{"formula": "Cr3MoO12", "sg": "R-3, rhombohedral", "xc": "PET-OMAD-S (machine-learned potential)", "polycrystalline shear modulus in the Voigt-Reuss-Hill approximation [GPa]": 68.55, "VRH Young's modulus [GPa]": 143.8, "elastic stiffness constant C11 [GPa]": 148.1, "elastic stiffness constant C12 [GPa]": 2.03, "elastic stiffness constant C13 [GPa]": 6.55, "elastic stiffness constant C33 [GPa]": 151.5}
{"formula": "Al6P3As2Sb", "sg": "Cm", "xc": "PBEsol+D3", "remark": "doubtful", "CBM effective mass [m_e]": 0.31}
{"formula": "Ru6PbGe", "sg": "P-6m2, hexagonal", "xc": "DFT-PBE", "net magnetic moment μ [Bohr magnetons per atom]": 0.38}
{"formula": "TaMo2ReS8", "sg": "P2/m, monoclinic", "case": "pressure: 1.5 GPa", "xc": "r²SCAN+D3(BJ)", "average DOS within approximately ±0.4 eV of the Fermi level [states/eV per atom]": 0.532}
{"formula": "ScMn6Sn6", "sg": "P6/mmm, hexagonal", "case": "FM ordering", "xc": "DFT (r2SCAN)", "average DOS within approximately ±0.4 eV of the Fermi level [states/eV per atom]": 0.501, "spin polarisation in the vicinity of the Fermi level [%]": -14.64, "maximum site-projected spin moment [μ_B]": 2.587, "measured": "ScMn6Sn6 (P6/mmm): ordered moment = 2.15 μB (for Mn, roughly, at 2 K, by neutron diffraction)"}
{"formula": "rocksalt SrTe", "sg": "Fm-3m, cubic", "case": "(111) biaxial strain, ε∥ = -3.6%, ε⊥ = 0", "xc": "DFT-PBEsol", "softest optical mode frequency at q = 0 (negative if unstable) [cm^-1]": 136.1, "direction-averaged optical dielectric constant": 6.557, "static refractive index n(0) averaged over directions": 2.561, "birefringence n∥ − n⊥ relative to the optic axis": 0.005, "measured": "unstrained SrTe (Fm-3m): refractive index = 2.41 (at 589 nm)"}
{"formula": "W2Mo2S7Se", "sg": "Cm, monoclinic", "xc": "PBE+D3(BJ)", "atomic volume [Å³ per atom]": 17.7}
{"formula": "Na2LiCo3O6", "sg": "C2/m, monoclinic", "xc": "DFT-PBE", "lattice parameter along the a axis [angstrom]": 13.14, "cell length b [angstrom]": 2.906, "cell parameter along the c axis [angstrom]": 6.066, "D_calc [g/cc]": 4.877, "average nearest-neighbor distance ⟨dNN⟩ [angstrom]": 2.014, "conventional unit cell angle β [°]": 106.7}